Relaxed structures from a DFT study of interstitial K in GeSe2 (I-42d)

They can include metastable forms and reference structures, such as a clean host or a free molecule. Learned potentials proposed many of the starting structures, and made any amorphous part.

A periodic cell (Ge16KSe32, net moment 1 μB), relaxed in HSE06:
49
Lattice="-11.5864 0 0 0 -11.5864 0 -5.7932 -5.7932 9.6418" pbc="T T T"
Ge -5.971 -11.591 0.059
Ge -5.903 -5.887 0.138
K -2.936 -3.294 0.411
Se -10.09 -4.224 1.037
Se -10.029 -9.972 1.071
Se -7.307 -7.532 1.096
Se -1.327 -7.17 1.123
Se -4.436 -10.22 1.214
Se -7.336 -1.513 1.204
Se -1.176 -1.087 1.321
Se -4.918 -4.763 1.926
Ge -11.517 -8.652 2.351
Ge -11.465 -2.801 2.351
Ge -5.819 -8.76 2.456
Ge -6.07 -2.798 2.858
Se -4.023 -12.905 3.371
Se -12.999 -10.115 3.476
Se -12.963 -4.242 3.456
Se -4.349 -7.328 3.638
Se -10.104 -7.226 3.603
Se -10.136 -12.997 3.671
Se -7.241 -10.153 3.733
Se -7.711 -4.482 3.653
Ge -14.362 -14.347 4.701
Ge -14.388 -8.713 4.752
Ge -8.714 -8.679 4.84
Ge -8.923 -2.995 4.913
Se -4.239 -4.253 5.832
Se -12.991 -7.166 5.866
Se -7.337 -13.182 5.963
Se -12.887 -13.049 6.035
Se -4.156 -10.127 6.039
Se -10.127 -10.14 6.065
Se -7.348 -7.228 6.11
Se -10.335 -4.271 6.291
Ge -14.46 -5.756 7.057
Ge -14.326 -11.604 7.206
Ge -8.658 -11.635 7.154
Ge -8.781 -5.739 7.268
Se -6.877 -10.294 7.992
Se -15.975 -7.161 8.206
Se -10.366 -7.14 8.329
Se -13.153 -15.944 8.433
Se -7.285 -15.886 8.423
Se -15.733 -13.061 8.422
Se -12.979 -10.174 8.515
Se -9.984 -12.919 8.625
Ge -17.225 -17.217 9.482
Ge -17.215 -11.61 9.534

A periodic cell (Ge16KSe32, charge -1), relaxed in HSE06:
49
Lattice="-11.5864 0 0 0 -11.5864 0 -5.7932 -5.7932 9.6418" pbc="T T T"
Ge -5.988 -11.65 0.121
Ge -5.882 -5.811 0.236
K -2.929 -3.386 0.434
Se -10.14 -4.199 0.951
Se -10.033 -9.986 1.075
Se -7.285 -7.521 1.087
Se -1.338 -7.187 1.122
Se -4.443 -10.212 1.194
Se -1.192 -1.089 1.233
Se -7.298 -1.562 1.304
Se -4.947 -4.706 2.043
Ge -11.492 -2.788 2.308
Ge -11.534 -8.679 2.374
Ge -5.804 -8.749 2.451
Ge -6.1 -2.772 3.172
Se -3.837 -12.771 3.331
Se -13.057 -10.18 3.423
Se -10.09 -7.194 3.545
Se -7.946 -4.62 3.532
Se -12.943 -4.217 3.474
Se -4.328 -7.333 3.646
Se -10.17 -13.017 3.655
Se -7.236 -10.124 3.734
Ge -14.311 -14.248 4.686
Ge -14.38 -8.75 4.743
Ge -8.719 -8.642 4.823
Ge -8.978 -3.09 4.845
Se -7.348 -13.218 5.812
Se -12.963 -7.177 5.811
Se -4.18 -4.215 5.8
Se -10.137 -10.133 6.008
Se -12.83 -13.076 6.149
Se -4.127 -10.124 6.091
Se -7.367 -7.218 6.136
Se -10.356 -4.214 6.392
Ge -14.422 -5.748 7.012
Ge -8.674 -11.681 7.063
Ge -14.286 -11.602 7.252
Ge -8.797 -5.724 7.293
Se -6.906 -10.339 7.922
Se -15.962 -7.15 8.129
Se -7.272 -15.873 8.415
Se -15.728 -13.059 8.435
Se -10.336 -7.156 8.381
Se -13.134 -15.989 8.459
Se -9.977 -12.837 8.647
Se -12.991 -10.145 8.582
Ge -17.197 -17.22 9.439
Ge -17.254 -11.624 9.504

A periodic cell (Ge16KSe32, charge -2, net moment 1 μB), relaxed in HSE06:
49
Lattice="-11.5864 0 0 0 -11.5864 0 -5.7932 -5.7932 9.6418" pbc="T T T"
Ge -5.88 -5.819 0.148
Ge -6.127 -0.176 0.068
K -2.993 -3.061 0.393
Se -10.063 -4.219 0.933
Se -7.302 -7.514 1.004
Se -4.514 -10.299 1.068
Se -9.899 -9.97 1.247
Se -1.276 -7.167 1.243
Se -1.009 -1.024 1.244
Se -7.473 -1.441 1.468
Se -4.944 -4.649 1.904
Ge -5.832 -8.796 2.343
Ge -11.411 -2.81 2.293
Ge -11.469 -8.682 2.469
Ge -6.136 -2.78 3.137
Se -3.852 -12.751 3.267
Se -13.081 -10.19 3.405
Se -12.973 -4.199 3.362
Se -4.355 -7.37 3.509
Se -10.047 -7.175 3.642
Se -7.874 -4.676 3.626
Se -7.219 -10.101 3.728
Se -10.131 -13.13 3.763
Ge -14.32 -14.24 4.607
Ge -2.852 -8.756 4.681
Ge -8.637 -8.594 4.914
Ge -8.939 -3.198 4.98
Se -13.022 -7.157 5.691
Se -4.206 -4.21 5.686
Se -7.327 -13.241 5.884
Se -10.082 -10.167 5.981
Se -12.871 -13.073 6.103
Se -4.18 -10.109 6.066
Se -7.395 -7.233 6.334
Se -10.333 -4.286 6.485
Ge -14.449 -5.726 6.932
Ge -8.654 -11.69 7.105
Ge -14.343 -11.616 7.208
Ge -8.822 -5.751 7.676
Se -6.945 -10.33 8.05
Se -10.737 -7.341 8.244
Se -15.894 -7.117 8.158
Se -6.92 -15.715 8.329
Se -13.204 -16 8.428
Se -15.808 -13.079 8.368
Se -12.982 -10.158 8.475
Se -9.997 -12.894 8.608
Ge -17.036 -17.093 9.46
Ge -17.242 -11.64 9.556

A periodic cell (Ge16KSe32, charge -3), relaxed in HSE06:
49
Lattice="-11.5864 0 0 0 -11.5864 0 -5.7932 -5.7932 9.6418" pbc="T T T"
Ge -6.201 -0.259 0.027
Ge -5.878 -5.785 0.1
K -3.043 -2.834 0.342
Se -7.305 -7.482 0.95
Se -10.013 -4.285 0.914
Se -4.549 -10.344 0.982
Se -0.876 -1.024 1.227
Se -9.832 -9.986 1.343
Se -1.245 -7.184 1.302
Se -7.538 -1.357 1.584
Se -4.923 -4.592 1.83
Ge -5.861 -8.826 2.276
Ge -11.345 -2.843 2.265
Ge -11.423 -8.694 2.53
Ge -6.147 -2.776 3.131
Se -3.867 -12.729 3.253
Se -12.99 -4.183 3.27
Se -13.092 -10.214 3.39
Se -4.364 -7.397 3.412
Se -10.019 -7.141 3.69
Se -7.822 -4.72 3.69
Se -10.106 -13.22 3.818
Se -7.212 -10.035 3.767
Ge -14.305 -14.233 4.56
Ge -2.891 -8.776 4.634
Ge -8.608 -8.52 5.01
Ge -8.924 -3.279 5.068
Se -13.052 -7.15 5.579
Se -4.19 -4.212 5.613
Se -7.331 -13.25 5.919
Se -10.067 -10.176 5.953
Se -12.885 -13.073 6.084
Se -4.203 -10.105 6.062
Se -7.451 -7.222 6.519
Se -10.325 -4.341 6.556
Ge -14.446 -5.73 6.88
Ge -8.657 -11.681 7.118
Ge -14.38 -11.639 7.212
Ge -8.862 -5.715 8.013
Se -6.98 -10.327 8.131
Se -10.976 -7.476 8.195
Se -15.844 -7.105 8.166
Se -6.708 -15.607 8.252
Se -15.899 -13.133 8.278
Se -13.235 -16.012 8.404
Se -12.975 -10.142 8.389
Se -10.019 -12.904 8.584
Ge -16.949 -17.012 9.441
Ge -17.245 -11.687 9.562

A periodic cell (Ge16KSe32, charge +1), relaxed in DD-RSH-CAM:
49
Lattice="-11.5864 0 0 0 -11.5864 0 -5.7932 -5.7932 9.6418" pbc="T T T"
Se -4.816 -3.907 0.683
Se -1.085 -7.666 0.829
Se -4.449 -10.083 1.13
Se -7.349 -7.212 1.169
Se -10.069 -4.438 1.218
Se -1.351 -1.543 1.182
Se -7.358 -1.205 1.235
Se -10.045 -10.374 1.269
K -2.904 -5.684 1.931
Ge -5.949 -8.734 2.333
Ge -11.437 -8.868 2.426
Ge -11.434 -2.887 2.39
Ge -5.974 -2.738 2.361
Se -4.268 -13.084 3.437
Se -13.101 -10.16 3.501
Se -9.985 -13.034 3.564
Se -7.382 -10.15 3.555
Se -10.166 -7.315 3.64
Se -7.209 -4.287 3.606
Se -4.637 -7.371 3.749
Se -12.699 -4.247 3.86
Ge -2.964 -8.745 4.726
Ge -2.881 -2.909 4.737
Ge -8.649 -14.477 4.856
Ge -8.697 -8.701 4.863
Se -4.421 -10.218 5.83
Se -13.063 -13.009 5.868
Se -13.124 -7.279 5.892
Se -4.323 -4.384 5.878
Se -7.267 -7.266 6.049
Se -10.067 -4.33 6.045
Se -7.246 -13.049 6.101
Se -10.111 -10.144 6.089
Ge -14.542 -11.603 7.016
Ge -14.507 -5.816 7.137
Ge -8.671 -5.798 7.235
Ge -8.691 -11.6 7.271
Se -13.159 -10.156 8.212
Se -13.053 -15.938 8.273
Se -15.859 -13.061 8.274
Se -15.925 -7.265 8.332
Se -7.205 -16.008 8.443
Se -10.176 -7.186 8.391
Se -10.157 -12.976 8.532
Se -7.232 -10.228 8.551
Ge -11.808 -11.571 9.49
Ge -17.218 -11.654 9.553
Ge -17.33 -5.863 9.609
Ge -11.646 -5.75 9.554

A periodic cell (Ge16KSe32, net moment 1 μB), relaxed in DD-RSH-CAM:
49
Lattice="-11.5864 0 0 0 -11.5864 0 -5.7932 -5.7932 9.6418" pbc="T T T"
Ge -5.968 -11.596 0.058
Ge -5.899 -5.883 0.14
K -2.937 -3.293 0.41
Se -10.092 -4.222 1.036
Se -10.035 -9.974 1.068
Se -7.298 -7.529 1.096
Se -1.328 -7.169 1.123
Se -4.444 -10.22 1.216
Se -7.328 -1.516 1.206
Se -1.177 -1.093 1.316
Se -4.916 -4.756 1.923
Ge -11.517 -8.651 2.345
Ge -11.465 -2.8 2.347
Ge -5.819 -8.759 2.459
Ge -6.071 -2.8 2.861
Se -4.022 -12.914 3.369
Se -12.996 -10.106 3.475
Se -12.964 -4.235 3.452
Se -4.346 -7.333 3.638
Se -10.106 -7.233 3.603
Se -7.715 -4.478 3.65
Se -10.137 -13.004 3.671
Se -7.24 -10.151 3.733
Ge -14.362 -14.347 4.702
Ge -14.388 -8.714 4.754
Ge -8.712 -8.68 4.838
Ge -8.923 -2.995 4.913
Se -4.236 -4.253 5.832
Se -12.995 -7.166 5.865
Se -7.342 -13.181 5.964
Se -12.89 -13.05 6.035
Se -4.154 -10.127 6.039
Se -10.122 -10.138 6.062
Se -7.358 -7.227 6.112
Se -10.331 -4.27 6.291
Ge -14.459 -5.756 7.056
Ge -14.324 -11.603 7.203
Ge -8.659 -11.635 7.153
Ge -8.782 -5.737 7.272
Se -6.882 -10.301 8.001
Se -15.973 -7.155 8.207
Se -10.362 -7.142 8.332
Se -13.151 -15.952 8.434
Se -7.285 -15.888 8.424
Se -15.732 -13.051 8.423
Se -12.979 -10.179 8.515
Se -9.982 -12.912 8.627
Ge -17.228 -17.219 9.482
Ge -17.214 -11.61 9.54

A periodic cell (Ge16KSe32, charge -1), relaxed in DD-RSH-CAM:
49
Lattice="-11.5864 0 0 0 -11.5864 0 -5.7932 -5.7932 9.6418" pbc="T T T"
Ge -5.985 -11.652 0.121
Ge -5.88 -5.808 0.231
K -2.933 -3.38 0.433
Se -10.144 -4.198 0.95
Se -10.036 -9.988 1.074
Se -7.275 -7.518 1.086
Se -1.339 -7.183 1.12
Se -4.45 -10.213 1.199
Se -1.193 -1.094 1.231
Se -7.291 -1.563 1.304
Se -4.949 -4.7 2.036
Ge -11.491 -2.787 2.304
Ge -11.534 -8.676 2.367
Ge -5.806 -8.75 2.454
Ge -6.1 -2.773 3.171
Se -3.836 -12.778 3.336
Se -13.054 -10.17 3.422
Se -10.094 -7.202 3.546
Se -7.948 -4.616 3.529
Se -12.944 -4.212 3.467
Se -4.327 -7.339 3.644
Se -10.17 -13.023 3.655
Se -7.235 -10.124 3.736
Ge -14.309 -14.252 4.686
Ge -14.381 -8.75 4.745
Ge -8.717 -8.642 4.821
Ge -8.976 -3.089 4.845
Se -7.353 -13.214 5.809
Se -12.967 -7.179 5.813
Se -4.18 -4.215 5.799
Se -10.128 -10.133 6.005
Se -12.839 -13.076 6.15
Se -4.123 -10.124 6.094
Se -7.375 -7.219 6.138
Se -10.351 -4.213 6.39
Ge -14.422 -5.746 7.009
Ge -8.675 -11.682 7.065
Ge -14.285 -11.6 7.255
Ge -8.799 -5.723 7.294
Se -6.911 -10.345 7.933
Se -15.961 -7.141 8.129
Se -7.272 -15.88 8.416
Se -15.726 -13.055 8.437
Se -10.333 -7.154 8.383
Se -13.132 -15.997 8.459
Se -9.975 -12.836 8.649
Se -12.992 -10.144 8.583
Ge -17.2 -17.222 9.442
Ge -17.252 -11.625 9.506

A periodic cell (Ge16KSe32, charge -2, net moment 1 μB), relaxed in DD-RSH-CAM:
49
Lattice="-11.5864 0 0 0 -11.5864 0 -5.7932 -5.7932 9.6418" pbc="T T T"
Ge -6.129 -0.18 0.063
Ge -5.88 -5.82 0.152
K -3.001 -3.049 0.393
Se -10.069 -4.208 0.928
Se -7.293 -7.517 1.013
Se -4.518 -10.306 1.067
Se -9.906 -9.971 1.236
Se -1.27 -7.167 1.237
Se -1.007 -1.023 1.249
Se -7.465 -1.449 1.464
Se -4.943 -4.645 1.902
Ge -5.829 -8.806 2.348
Ge -11.412 -2.807 2.299
Ge -11.47 -8.684 2.452
Ge -6.138 -2.79 3.148
Se -3.839 -12.758 3.259
Se -13.063 -10.175 3.415
Se -12.967 -4.202 3.365
Se -4.355 -7.372 3.505
Se -7.887 -4.67 3.616
Se -7.222 -10.106 3.73
Se -10.073 -7.196 3.653
Se -10.132 -13.122 3.763
Ge -14.313 -14.239 4.602
Ge -2.849 -8.746 4.681
Ge -8.646 -8.607 4.913
Ge -8.941 -3.193 4.974
Se -13.027 -7.149 5.698
Se -4.195 -4.203 5.691
Se -7.329 -13.241 5.88
Se -10.077 -10.182 5.986
Se -12.869 -13.075 6.106
Se -4.167 -10.115 6.059
Se -7.41 -7.229 6.321
Se -10.324 -4.28 6.49
Ge -14.452 -5.722 6.942
Ge -8.654 -11.701 7.113
Ge -14.335 -11.615 7.21
Ge -8.823 -5.752 7.678
Se -6.955 -10.329 8.055
Se -10.738 -7.338 8.235
Se -15.9 -7.117 8.159
Se -6.92 -15.716 8.315
Se -13.201 -15.994 8.432
Se -15.803 -13.068 8.373
Se -12.982 -10.158 8.481
Se -9.999 -12.898 8.619
Ge -17.046 -17.096 9.454
Ge -17.241 -11.63 9.552

A periodic cell (Ge16KSe32, charge -3), relaxed in DD-RSH-CAM:
49
Lattice="-11.5864 0 0 0 -11.5864 0 -5.7932 -5.7932 9.6418" pbc="T T T"
Ge -6.206 -0.259 0.024
Ge -5.878 -5.789 0.102
K -3.048 -2.827 0.336
Se -10.019 -4.271 0.913
Se -4.551 -10.352 0.982
Se -7.295 -7.486 0.96
Se -0.876 -1.024 1.231
Se -9.838 -9.991 1.337
Se -1.235 -7.183 1.296
Se -7.536 -1.36 1.582
Se -4.924 -4.586 1.822
Ge -5.858 -8.837 2.279
Ge -11.346 -2.838 2.273
Ge -11.422 -8.695 2.513
Ge -6.15 -2.783 3.138
Se -3.854 -12.733 3.244
Se -12.986 -4.182 3.276
Se -13.071 -10.198 3.4
Se -4.361 -7.401 3.402
Se -10.048 -7.163 3.703
Se -7.83 -4.717 3.686
Se -10.103 -13.214 3.822
Se -7.217 -10.038 3.77
Ge -14.302 -14.23 4.557
Ge -2.886 -8.764 4.632
Ge -8.617 -8.533 5.011
Ge -8.922 -3.278 5.065
Se -13.057 -7.138 5.585
Se -4.188 -4.202 5.614
Se -7.328 -13.254 5.918
Se -10.062 -10.192 5.961
Se -12.883 -13.073 6.083
Se -4.19 -10.108 6.053
Se -7.463 -7.222 6.51
Se -10.318 -4.337 6.559
Ge -14.453 -5.723 6.884
Ge -8.653 -11.695 7.124
Ge -14.375 -11.639 7.206
Ge -8.863 -5.715 8.015
Se -6.987 -10.328 8.134
Se -6.707 -15.609 8.246
Se -10.979 -7.469 8.191
Se -15.848 -7.104 8.166
Se -15.89 -13.119 8.284
Se -13.236 -16.008 8.405
Se -12.98 -10.15 8.394
Se -10.022 -12.909 8.589
Ge -16.957 -17.017 9.437
Ge -17.241 -11.674 9.561
